1. TiAl3 (P63/mmc): LAK heat of formation -0.35 eV per atom; vs experiment: TiAl3 (I4/mmm): formation enthalpy = -147.7 kJ/mol (298 K, direct reaction calorimetry)
2. AgSbTe (C2/m): r2SCAN+D4+SOC density of electronic states g(E) within roughly 0.2 eV on either side of the Fermi level 0.213 states/eV per atom
3. monoclinic Ti4CN3 (P2/m, #10): GGA-PBEsol incompressibility 284 GPa
4. trigonal HfZrO (P3m1, #156), +1.2% shear strain between [0001] and [1-100]: HSE calculated E_gap 0.00 eV
5. NbIr (P4/mmm), -0.5% uniaxial strain along [100]: PBEsol+DMFT calculated E_gap 0.00 eV; vs experiment: unstrained NbIr (phase not stated): band gap = 0 eV (a metal, no gap)
6. tetragonal InGaAsP (P-4m2, #115), +0.75% uniaxial strain along [001]: HISS lowest zone-center optical phonon frequency (negative if imaginary) 58.90 cm-1
7. monoclinic Rb2NaInI4 (P2/m, #10), +0.75% biaxial strain in the (100) plane: PBE0 calculated E_gap 4.15 eV
8. CaNb2Pt2 (I4/mmm): PET-OMat-S (machine-learned potential) (remark: without LO-TO splitting) top zone-centre optical mode 199 cm-1
9. tetragonal iridium diselenide (IrSe2) (P42/mnm, #136): r²SCAN lowest zone-center optical phonon frequency (negative if imaginary) -92.61 cm-1
10. trigonal Na2ThSb2 (P-3m1, #164): HISS+SOC calculated E_gap 1.02 eV
11. orthorhombic CaMg3C8 (Immm, #71): PET-OMAD-S (machine-learned potential) (remark: doubtful: the cell and its end members may not have kept one structure) enthalpy of mixing ΔH_mix from the P42/mnm end members MgC2 and CaC2 30.36 meV/atom
12. tetragonal La3AuGa2 (P4/mmm, #123): GGA-PBEsol mean atomic volume 25.5 Å^3/atom
13. tetragonal NiZnTe (P4/nmm, #129): GGA-PBEsol heat of formation -0.13 eV per atom
14. tetragonal PtNi2Pb (I-4m2, #119), on the lattice of PtNi2Ga: r²SCAN magnetization M 0.00 μ_B/atom
15. orthorhombic MgCuO2 (Cmme, #67): HSE mean atomic volume 9.5 Å^3/atom
16. tetragonal LaRhNiGa2 (I-4m2, #119): rVV10 mean atomic volume 18.9 Å^3/atom